Task: estimate the HSE06@PBE result for alpha-GaN (+2% uniaxial strain along [1-100], other dimensions held).
Answer: calculated E_gap 2.74 eV
As measured, unstrained GaN (wurtzite, P63mc) has a band gap of 3.5 eV (300 K).

Task: estimate the rigid-ion Morse (force field) result for ZrSnO4 (Cmmm, No. 65).
Answer: bulk modulus K 236 GPa

Task: estimate the DFT-PBE result for body-centered cubic Ni.
Answer: electronic density of states near the Fermi level (within about 0.2 eV) 1.661 states/eV per atom, Fermi velocity averaged over the Fermi surface 2.731 10⁵ m/s, electron spin polarization in an energy window around EF -54.27 % and largest local spin magnetic moment μ_spin 0.527 Bohr magnetons
Experiment gives Ni (fcc, Fm-3m) an ordered moment of 0.6 μB (for Ni, 0 K, neutron diffraction).

Q: What does PET-OMat-S+D3(BJ) (machine-learned potential) give for layered hexagonal AlN (P63/mmc, No. 194) (started as P63/mmc)?
A: The atomic volume is 9.7 Å^3/atom.
As measured, AlN (P63mc) has a volume of 10.43 Å³/atom (diffraction).

Q: What does PBE+U give for HfGeO4 (Cmmm)?
A: The electron effective mass is 0.32 m₀.

Task: estimate the HSE06@PBE result for ordered CdI1.5Cl0.5 (R-3m, No. 166).
Answer: calculated min. direct gap 2.719 eV

Task: estimate the PBE+D3(BJ) result for BiSbSe3 (R3m, No. 160) (-0.5% biaxial strain in the (0001) plane).
Answer: total energy per atom referenced to zero strain 0.373 meV/atom and half-trace of the in-plane stress tensor (compression negative) -0.441 GPa

Task: estimate the DFT-PBEsol result for ScAlO3 (R3c, No. 161) (+1.6% biaxial strain in the (0001) plane, other dimensions held).
Answer: calculated min. direct gap 4.754 eV

Task: estimate the optB88-vdW result for LiIn (R-3m, No. 166).
Answer: calculated E_gap 0.00 eV

Task: estimate the SevenNet-l3i5 (machine-learned potential) result for Na4MnN2S (P4/mmm, No. 123).
Answer: atomic volume 15.4 Å^3/atom

Q: What does DFT (LDA) give for ordered Cs0.2Rb0.8 (C2/m, No. 12)?
A: The a is 22.46 Å, the b is 7.691 Å, the c is 4.716 Å, the theoretical density is 1.949 g cm⁻³, the average nearest-neighbor distance is 4.636 Å and the angle β between the conventional lattice vectors a and c is 96.90 degrees.

Task: estimate the DFT-PBEsol result for GeSiN2O (P21) (+1% uniaxial strain along [010]).
Answer: atomic volume 13.1 Å^3/atom